Simulation summary

## AsCl8B [P-42m]
r2SCAN+D4 results
net spin moment: 0.00 μ_B/atom

## TiMnCo3Sn2 [R-3m]
DFT (r2SCAN) results
maximum local moment m_max: 3.68 μ_B
magnetic polarization J: 0.45 T
absolute spin polarisation at the Fermi level: 6 %
energy of the lowest non-ferromagnetic order relative to the ferromagnetic state: 39.5 meV per magnetic atom

## BiMnK [P4/nmm]
r2SCAN+rVV10 results
ΔH_f: -0.40 eV atom⁻¹

## YLaS2I2 [P2/c]
r2SCAN+rVV10 results
mass per unit volume: 4.18 g/cm³
formation energy ΔE_cp relative to the most competing phases: 59 meV per atom
atomization energy per atom: 5.04 eV atom⁻¹

## lithium trichlorostannate [R3c]
HSEsol results
calculated minimum direct band gap: 4.58 eV
mass per unit volume: 3.15 g/cm³
formation energy ΔE_cp relative to the most competing phases: 10 meV per atom

## strontium metavanadate [Cc]
DFT (r2SCAN) results
volume: 13.2 Å^3/atom
expt.: SrV2O6 (Pnma): volume 12.49 Å³/atom (diffraction)

## copper(I) aluminate [I-4m2]
DFT (r2SCAN) results
net spin moment: 0.00 μ_B/atom

## lithium aluminum ditelluride [P-4m2]
HSEsol results
volume: 28.9 Å^3/atom

## FeMnLiO4 [Imma]
DFT (PBE) results
ΔH_f: -1.66 eV atom⁻¹

## Al2Ca4Si2O11 [C2]
DFT (r2SCAN) results
incompressibility: 153 GPa

## ordered Mg0.5Cd0.5Se [R3m]
r2SCAN+rVV10 results
volume: 27.2 Å^3/atom

## RbSbF6 [P63mc]
DFT (PBE) results
volume: 33.4 Å^3/atom

## SrRuSi [P4/nmm]
DFT (r2SCAN) results
net spin moment: 0.00 μ_B/atom

## VZnO3 [Cmcm]
PBE+U results
ΔH_f: -2.18 eV atom⁻¹

## HfThSe4 [P2/m]
r2SCAN+rVV10 results
ΔH_f: -1.67 eV atom⁻¹

## NpPaO2F6 [R-3]
DFT (r2SCAN) results
remark: the magnetic order is undecided
net spin moment: 0.20 μ_B/atom